- Pt4GeSi in Pmn2_1, No. 31: LAK (remark: doubtful: it includes the strain energy of another functional's geometry) formation energy -0.46 eV per atom
- WSnTe4 in P-6m2, No. 187: GGA-PBEsol density of states within about 0.2 eV of the Fermi level 0.381 states/eV per atom
- NiTe, nanosheet, under an in-plane biaxial strain of +3.6%: r²SCAN work function 4.53 eV
- TiHf2Se4Te2 in P3m1, No. 156, biaxially strained by +2.4% in the (0001) plane: r²SCAN+D3(BJ) (remark: doubtful) density of states within about 0.2 eV of the Fermi level 0.097 states/eV per atom
- TiHfN2 in P4/mmm, No. 123, biaxially strained by +2% in the (001) plane: GGA-PBE lowest optical phonon at the zone centre (negative if imaginary) 192.3 cm⁻¹
- α-GeTe: GW (G0W0 from PBE) calculated band gap 0.83 eV; vs experiment: band gap 0.6 eV (distorted rock salt)
- Co3Nb3Ge2Si in P-62m, No. 189: GGA-PBE (remark: doubtful: it includes the strain energy of another functional's geometry) formation energy -0.48 eV per atom
- HfSn2Te4Se2, nanosheet: LDA (remark: doubtful) work function 5.55 eV
- NbTaK2O6 in Fm-3m, No. 225: r²SCAN volume 12.9 Å³ per atom
- NaZnP in P4/nmm, +3% uniaxial strain along [001], other dimensions held: PBE+D3 calculated smallest direct gap 0.925 eV
- Nb2TiN3 in I4/mmm, No. 139: r²SCAN density 7.362 g/cm³, mean distance to the nearest neighbour 2.129 Å, lattice constant a 3.083 Å, lattice constant c 13.08 Å, mean distance from the Ti site to its 6 nearest neighbours 2.145 Å
- ZnCdS2 in R3m, No. 160: HSE06@PBE calculated band gap 2.23 eV
- Ni: GGA-PBE volume 11.0 Å³ per atom; vs experiment: volume 10.94 Å³/atom (293 K, diffraction)
- beta-Na3SbS4, 0.5 GPa: r²SCAN volume 22.5 Å³ per atom; vs experiment: Na3SbS4 (P-421c) at ambient pressure: volume 23.39 Å³/atom (diffraction)
- HgNa4P2 in R-3m, No. 166: GGA-PBEsol density 3.251 g/cm³, mean distance to the nearest neighbour 2.684 Å, lattice constant a 4.970 Å, lattice constant c 25.39 Å, mean distance from the Na site to its first shell of neighbours 3.191 Å; vs experiment: a = 5.008 Å (single crystal, single-crystal X-ray diffraction)
- Pb5Se3Te2 in C2/m, No. 12, -2.4% equibiaxial strain in (0001), other strain components zero: GGA-PBEsol energy relative to the unstrained cell 12.80 meV/atom, mean in-plane stress, positive in tension -2.950 GPa